Simulation summary

Task: estimate the DD-r²SCANH result for Cs2LiAuF6 in I4/mmm (+2.25% shear strain between [110] and [001]).
Answer: theoretical band gap 6.15 eV

Q: What does r²SCAN+rVV10 give for MgHfIr2 intermetallic in Fm-3m, cubic?
A: The theoretical band gap is 0.00 eV.

Task: estimate the mBJ result for Ti3GeO8 in Pmmm (on the lattice of Sn3GeO8).
Answer: theoretical band gap 2.11 eV

Q: What does hybrid DFT (HSE06) give for Ti2W in C2/m?
A: The theoretical band gap is 0.00 eV.

Task: estimate the hybrid DFT (HSE06) result for Cd2SSe in P-4m2.
Answer: theoretical band gap 1.75 eV

Q: What does DFT (r2SCAN) give for Hf2Al intermetallic in Amm2, orthorhombic?
A: The theoretical band gap is 0.00 eV.

Task: estimate the hybrid DFT (HSE06) result for zirconium iron oxide (ZrFe5O3) in P31m, trigonal.
Answer: theoretical band gap 0.00 eV

Q: What does DFT (r2SCAN) give for potassium calcium hafnium sulfide (K2CaHfS4) in P2/m, monoclinic?
A: The theoretical band gap is 1.66 eV.

Task: estimate the hybrid DFT (HSE06) result for Pb3ZnSnTe5 in R3m (on the lattice of Pb3CdSnTe5).
Answer: theoretical band gap 0.25 eV

Q: What does GW (G0W0@r²SCAN) give for double perovskite Cs2NaYF6?
A: The theoretical band gap is 10.58 eV.

Q: What does hybrid DFT (HSE06) give for V3Mo2Rh intermetallic in P4/mmm, tetragonal (using the Ta3Mo2Rh cell parameters)?
A: The theoretical band gap is 0.00 eV.

Q: What does hybrid DFT (HSE06) give for Mn4S3Te in Cm, monoclinic (remark: not the ground state)?
A: The theoretical band gap is 1.46 eV.

Q: What does HSE12 give for Cd3Hg2Se5 in I-4m2 (+1% uniaxial strain along [100])?
A: The theoretical band gap is 0.98 eV.

Measurements on LaScO3 (Pnma) find a band gap of 6.0 eV (onset of optical conductivity).
Task: estimate the evGW0@PBEsol result for LaScO3 in R3c.
Answer: theoretical band gap 6.87 eV

Task: estimate the r²SCAN50 result for scandium gallium nitride (ScGa5N6) in P-4m2, tetragonal (using the ScAl5N6 cell parameters).
Answer: theoretical band gap 6.37 eV

Task: estimate the hybrid DFT (HSE06) result for Ba2SrSeO6 in Fm-3m, cubic (using the Ba2CaSeO6 cell parameters).
Answer: theoretical band gap 5.33 eV

Q: What does DFT (r2SCAN) give for Hf2N2Se in P6_3/mmc, hexagonal (+1.5% biaxial strain in (0001), no Poisson relaxation)?
A: The theoretical band gap is 0.96 eV.

Experiment gives unstrained PbTe (cubic, Fm-3m) a band gap of 0.31 eV (298 K).
Q: What does DSH give for rock-salt PbTe in Fm-3m, cubic (uniaxial strain ε = +2.25% along [110])?
A: The theoretical band gap is 0.82 eV.

Task: estimate the DFT (LDA) result for indium tin antimonide (InSnSb2) in Cmmm, orthorhombic (using the AuSnSb2 cell parameters).
Answer: theoretical band gap 0.00 eV

Task: estimate the DFT-PBEsol result for Li12SbAs3 in Pm-3m, cubic.
Answer: theoretical band gap 0.96 eV

Task: estimate the hybrid DFT (HSE06) result for Ge6SSeTe4 in P3m1, trigonal (-3% (0001) biaxial strain) (remark: doubtful: so small a gap may close between the k-points).
Answer: theoretical band gap 0.08 eV

Q: What does HSE06+D3 give for C3BrN in P2_1/m, monoclinic?
A: The theoretical band gap is 4.88 eV.

Q: What does DFT (LDA) give for SrCu2 in Fd-3m?
A: The theoretical band gap is 0.00 eV.

Q: What does DD-r²SCANH give for IrGaS in Pmn21?
A: The theoretical band gap is 1.11 eV.